- HfSSe, I_S in a sheet, I doping level: 14.3%: RPBE (remark: doubtful) total spin moment per cell 0.331 μ_B, maximum spin magnetic moment on a single atom 0.029 μ_B
- Mn2NdSi2 in I4/mmm: DFT-PBEsol a 3.874 Å, lattice constant c 10.46 Å [lab value: a = 4.003, c = 10.716 Å (diffraction)]
- Fe2BiTiO6 in R3, Pb_Fe (6-fold site), on 1 of 8 sublattice sites: DFT-PBEsol (remark: not the ground state; doubtful) D(E) averaged from about 0.4 eV below to about 0.4 eV above EF 0.332 states/eV per atom, spin polarization near the Fermi level -86.59 %, total spin moment per cell 32 μ_B
- Na6B2Se5S in P1: r2SCAN+D3(BJ) electron band mass 1.49 mₑ
- Hf2P2S in P-3m1: DFT-PBEsol a 3.749 Å, lattice constant c 7.234 Å, mass per unit volume 8.506 g/cm³, ⟨dNN⟩ 2.570 Å, minimum distance between any two atoms 2.534 Å
- Hf2SSe2Te in P3m1, neutral S_Te, 24-atom supercell, referenced to the pure elements: PET-MAD-S 1.6 (machine-learned potential) (remark: doubtful: it includes the strain energy of another functional's geometry) formation energy -1.27 eV
- Bi2In2Ni3 in C2/m, (001) surface plane, 15.4 Å thin film: DFT-r2SCAN ⟨dNN⟩ 2.597 Å, height difference between the highest and lowest nuclei in the film 13.23 Å, minimum distance between any two atoms 2.568 Å
- GST124 in R-3m, (10-11) surface plane, 11.0 Å thin film: PET-MAD-S 1.6 (machine-learned potential) specific surface energy 0.22 J m-2
- β-MgAgSb, neutral Ag_Sb, cell size N_atoms = 24: DFT-PBE D(E) averaged from about 0.4 eV below to about 0.4 eV above EF 0.316 states/eV per atom
- MoAl in Cmmm: DFT-PBEsol (remark: doubtful: it includes the strain energy of another functional's geometry) heat of formation -0.11 eV atom⁻¹
- GeSiO4 in C222_1: DFT-r2SCAN a 7.034 Å, b-axis length 7.047 Å, lattice constant c 6.940 Å, mass per unit volume 3.180 g/cm³, ⟨dNN⟩ 1.641 Å, Ge–neighbour distance averaged over the 4 closest atoms 1.738 Å
- zincblende aluminum arsenide, (110) surface plane, 8.1 Å thin film: PW91 calculated smallest valence-to-conduction band gap at the same k-point 1.689 eV [lab value: bulk AlAs (cubic, F-43m): smallest direct gap = 2.95 eV]